HfWTi2O8 (space group #35) | DFT (PBEsol) | unit-cell parameter a: 6.595 angstrom | lattice parameter b: 6.705 angstrom | lattice parameter c: 6.043 angstrom
TaWN2 (space group #25), nitrogen-site oxygen (site 2 of 6), x_O = 8.33% | DFT (PBEsol) | unit-cell parameter a: 2.887 angstrom | lattice parameter b: 2.878 angstrom | lattice parameter c: 14.97 angstrom | average bond length at the dopant site (6 nearest neighbors): 2.232 angstrom | per-atom volume change ΔV/V_0: 0.249 %
Ga3Al2Sb5 (space group #160) | DFT (PBEsol) | unit-cell parameter a: 4.342 angstrom | lattice parameter c: 53.06 angstrom | volumetric mass density: 5.013 g/cc | average nearest-neighbor distance: 2.652 angstrom | smallest interatomic separation: 2.645 angstrom
NaYAgIn (space group #99) | DFT (PBE) | unit-cell parameter a: 3.623 angstrom | lattice parameter c: 7.752 angstrom | volumetric mass density: 5.461 g/cc | average nearest-neighbor distance: 3.158 angstrom | smallest interatomic separation: 3.099 angstrom
ditantalum nitride (space group #162) | DFT (PBE) | unit-cell parameter a: 5.317 angstrom | lattice parameter c: 4.959 angstrom; vs measured: a = 5.255, c = 4.919 Å (trigonal)
ScAlO3 (space group R-3) | DFT (PBE) | unit-cell parameter a: 5.076 angstrom | lattice parameter c: 13.86 angstrom | volumetric mass density: 3.864 g/cc | average nearest-neighbor distance: 1.936 angstrom | average distance from Al to its 6 nearest neighbors: 1.951 angstrom; vs measured: ScAlO3 (perovskite, Pnma): density = 4.28 g/cm³
Ga2PSb (space group P3m1) | DFT (PBEsol) | unit-cell parameter a: 4.068 angstrom | lattice parameter c: 6.737 angstrom
tantalum trialuminide, (100) thin film, thickness: approx. 8 Å | DFT (PBE) | unit-cell parameter a: 3.859 angstrom | lattice parameter b: 8.568 angstrom | average nearest-neighbor distance: 2.715 angstrom | thickness between the outermost atoms: 5.895 angstrom
potassium dithioferrate (space group #15), sulfur-site selenium, 1 out of 16 | DFT (PBE) | unit-cell parameter a: 7.127 angstrom | lattice parameter b: 11.54 angstrom | lattice parameter c: 5.294 angstrom | average bond length at the dopant site (2 nearest neighbors): 2.350 angstrom | per-atom volume change ΔV/V_0: 0.970 %
AgAl (space group Pm), Zn substituting for Al (site 2 of 4), 1 in 16 | r2SCAN meta-GGA | unit-cell parameter a: 5.568 angstrom | lattice parameter b: 2.922 angstrom | lattice parameter c: 8.050 angstrom | average bond length at the dopant site (12 nearest neighbors): 2.831 angstrom | per-atom volume change ΔV/V_0: -0.319 %
auricupride (AuCu3) | DFT (PBE) | unit-cell parameter a: 3.782 angstrom; vs measured: a = 3.743 Å (L1_2, 293 K)
zirconium diarsenide (space group #62) | DFT-LDA | unit-cell parameter a: 6.730 angstrom | lattice parameter b: 3.647 angstrom | lattice parameter c: 8.966 angstrom; vs measured: a = 6.796, b = 3.685, c = 9.021 Å (single crystal, 170 K, single-crystal X-ray diffraction, on the paper's own axes)
In8Sb7As (space group #42) | DFT (PBEsol) | unit-cell parameter a: 9.150 angstrom | lattice parameter b: 18.29 angstrom | lattice parameter c: 12.93 angstrom | volumetric mass density: 5.667 g/cc | average nearest-neighbor distance: 2.766 angstrom | average distance from In to its 4 nearest neighbors: 2.801 angstrom
CaCd2Sb2 (space group #12) | r2SCAN meta-GGA | unit-cell parameter a: 8.105 angstrom | lattice parameter b: 4.682 angstrom | lattice parameter c: 7.628 angstrom | volumetric mass density: 5.833 g/cc | average nearest-neighbor distance: 2.958 angstrom | average distance from Ca to its 6 nearest neighbors: 3.256 angstrom
InGaAl2O6 (space group #146), gallium-site silicon, 1 out of 4 | DFT (PBE) | unit-cell parameter a: 5.062 angstrom | lattice parameter c: 13.52 angstrom | average bond length at the dopant site (6 nearest neighbors): 1.857 angstrom | per-atom volume change ΔV/V_0: -0.120 %
Fe3Co (space group #65) | DFT (PBEsol) | unit-cell parameter a: 2.785 angstrom | lattice parameter b: 3.963 angstrom | lattice parameter c: 7.931 angstrom | volumetric mass density: 8.594 g/cc | average nearest-neighbor distance: 2.415 angstrom | smallest interatomic separation: 2.413 angstrom